- rock-salt HfC in Fm3̄m, cubic: PET-OMATPES (a learned potential that was trained on r2SCAN), at its own relaxed structure and not DFT's formation energy -1.12 eV/atom; vs experiment: formation enthalpy = -55 kcal/mol, or -1.19 eV/atom (cubic face-centered)
- 1:2 ordered perovskite Nb₂MgBa₃O₉: DFT-LDA lattice constant a 5.696 Å, lattice constant c 6.992 Å; vs experiment: a = 5.8, c = 7.09 Å (powder X-ray diffraction)
- orthorhombic In₄Se₃ in Pnnm, orthorhombic: r2SCAN+D3 longitudinal speed of sound 3.09 km/s, transverse speed of sound 1.75 km/s, Debye temperature 189 K; vs experiment: longitudinal speed of sound = 3.15 km/s (polycrystal, ultrasonic measurement), transverse speed of sound = 1.81 km/s (polycrystal, ultrasonic measurement), Debye temperature = 198 K (from elastic constants, ultrasonic pulse-echo)
- Sn4As3 in R-3m: vdW-DF3-opt2 (remark: the same as without the splitting, since it is a metal in vdW-DF3-opt2) highest phonon at Γ with LO-TO splitting 164 cm⁻¹
- orthorhombic SmCsGeSe₄ in P2₁2₁2₁, orthorhombic: DFT-LDA volume 29.2 Å³/atom; vs experiment: volume = 31.04 Å³/atom (298 K, diffraction)
- monoclinic CrCl₃: BLYP (remark: it relaxed far from the starting structure) spin moment of Cr 2.69 μB; vs experiment: CrCl3 (hexagonal): ordered moment = 2.7 μB (for Cr, neutron diffraction)
- orthorhombic NaInTe₂O₆ in Pbca, orthorhombic, r²SCAN-relaxed geometry: B3LYP calculated band gap 4.77 eV
- clathrate-I Au₃Ba₄Ge₂₀: r2SCAN meta-GGA longitudinal speed of sound 3.96 km/s, transverse speed of sound 2.12 km/s, Debye temperature 245 K; vs experiment: Debye temperature = 251 K (type-I clathrate, diffraction, powder XRD ADPs)
- B2 AlNi in Pm3̄m, cubic: vdW-DF3-opt2 formation energy -0.67 eV/atom; vs experiment: formation enthalpy = -118 kJ/mol, or -0.611 eV/atom (β′, 298 K)
- rock-salt LaP in Fm-3m: rev-vdW-DF2 formation energy -1.62 eV/atom; vs experiment: formation enthalpy = -72.2 kcal/mol (NaCl type)
- triclinic BiAgP₂S₆ in P1̄, triclinic: revPBE (remark: it relaxed far from the starting structure) formation energy -0.24 eV/atom
- LaRu4Sb12 in Im-3: HSE06, corrected for spin-orbit coupling formation energy -0.50 eV/atom
- B20 FeSi: HSEsol isotropic shear modulus 136 GPa, isotropic Young's modulus 323 GPa, isotropic Poisson's ratio 0.189, elastic constant C11 339 GPa, elastic constant C12 90.5 GPa, elastic constant C13 90.5 GPa; vs experiment: shear modulus = 116.5 GPa (ultrasonic interferometry with synchrotron X-rays), Young's modulus = 310 GPa, C11 = 346.3 GPa (single crystal, 6.5 K, ultrasonic pulse-echo), C12 = 113 GPa (single crystal, 300 K)
- Li2ZnSnSe4 in Pc: DFT-LDA formation energy -0.79 eV/atom
- CuAl2O4 in Fd-3m: r2SCAN+D3 formation energy -2.54 eV/atom; vs experiment: formation enthalpy = -1823 kJ/mol (298 K)
- TlHgCl3 in Pnma: r2SCAN0 lattice constant a 9.309 Å, lattice constant b 4.389 Å, lattice constant c 14.077 Å; vs experiment: a = 9.16, b = 4.355, c = 14.04 Å (powder X-ray diffraction, on the paper's own axes)
- monoclinic Nb₂Rb₃AsSe₁₁ in Cc, monoclinic: rev-vdW-DF2 calculated least direct gap 1.16 eV
- monoclinic Cu₂GeS₃ in Cc, monoclinic: r2SCAN0 formation energy -0.50 eV/atom; vs experiment: formation enthalpy = -213.7 kJ/mol (298 K, EMF with Cu4RbCl3I2 solid electrolyte)
- NaCl-type CaTe: revPBE lattice constant a 6.464 Å; vs experiment: a = 6.348 Å (rock-salt)
- B2 AgMg in Pm3̄m, cubic: OFR2 volume 17.5 Å³/atom; vs experiment: volume = 17.64 Å³/atom (diffraction)
- rock-salt CrN in Fm3̄m, cubic: r2SCAN meta-GGA (remark: without LO-TO splitting) highest zone-center phonon frequency 382 cm-1; vs experiment: CrN (Fm-3m): highest zone-centre phonon = 403 cm⁻¹ (film, 300 K, far-infrared ellipsometry)
- cubic In₃Gd in Pm3̄m, cubic: r2SCAN meta-GGA volume 25.0 Å³/atom
- D03 Fe3Ga in Fm-3m: vdW-DF3-opt2 spin moment of Fe 2.41 μB; vs experiment: ordered moment = 2.5 μB (for Fe)
- NaCl-type TbN: r2SCAN+D4 bulk modulus 174 GPa; vs experiment: bulk modulus = 176 GPa (high-pressure X-ray powder diffraction to 43 GPa)